Simulation summary

With r²SCAN, we obtain for Na2ZnSnO4 (C2221) a me* of 0.35 m_0.
With GGA-PBE, we obtain for SiSn (C2/c) ((001) biaxial strain, ε = -0.5%) a calculated energy gap of 0.22 eV.
Calculations on As4P3Cl3 (Pc) ((001) biaxial strain, ε = +0.75%) with PET-OMAD-S+D3(BJ) (machine-learned potential) yield a mean atomic volume of 21.8 Å^3/atom.
With GGA-PBEsol, we obtain for Be2ZnCd3Te6 (P1) a mean atomic volume of 28.6 Å^3/atom.
With GGA-PBE, we obtain for MnRuCo2Sn2 (P-3m1) a mean atomic volume of 14.8 Å^3/atom.
With GGA-PBEsol, we obtain for ZrTiN2 (P-6m2) ((0001) biaxial strain, ε = -0.75%) an average DOS within approximately ±0.2 eV of the Fermi level of 0.284 states/eV per atom, a ΔE vs. the undeformed cell of 2.486 meV/atom and a mean in-plane stress σ∥ (positive = tensile) of -4.614 GPa.
Calculations on MgZn4O5 (R3m) with r²SCAN yield a me* of 0.23 m_0.
Calculations on TaCrMo2N4 (P-6m2) (-2.25% uniaxial strain along [11-20]) with PET-OMat-S (machine-learned potential) yield a mean atomic volume of 9.7 Å^3/atom.
With GGA-PBE, we obtain for η2-AlCu (C2/m) (+1.5% uniaxial strain along [001]) an average DOS within approximately ±0.2 eV of the Fermi level of 0.212 states/eV per atom, a ΔE vs. the undeformed cell of 1.530 meV/atom and an axial stress under uniaxial loading (tensile positive) of 2.340 GPa.
In the lab, BN (P63/mmc) shows a = 2.504, c = 6.674 Å (hexagonal, graphite-like) and a density of 2.25 g/cm³ (hexagonal, theoretical). With rev-vdW-DF2, we obtain for h-BN (P63/mmc) a lattice parameter a of 2.513 Å, a lattice parameter c of 6.576 Å, a ρ_calc of 2.292 g cm⁻³ and an average distance from each atom to its closest neighbor of 1.451 Å.
With PET-OMat-S (machine-learned potential), we obtain for Au4PbSnP4 (Amm2) an E_f of -0.16 eV atom⁻¹.
In the lab, CsCl (Pm-3m) shows a band gap of 8.3 eV. Calculations on β-CsCl with PBE0 yield a calculated Eg^dir of 6.837 eV.
Calculations on AlBi2FeO6 (R3) (using the ScBi2FeO6 cell parameters) with GGA-PBEsol (remark: doubtful) yield a me* of 5.96 m_0.
With r²SCAN+rVV10, we obtain for HfWO5 (I4mm) an E_f of -2.78 eV atom⁻¹.
With GGA-PBEsol, we obtain for CoPt2Ni9 (P4/mmm) a mean atomic volume of 11.2 Å^3/atom.
With GGA-PBEsol, we obtain for pyrite-type CdSe2 ((001) biaxial strain, ε = -1%) a mean atomic volume of 23.9 Å^3/atom.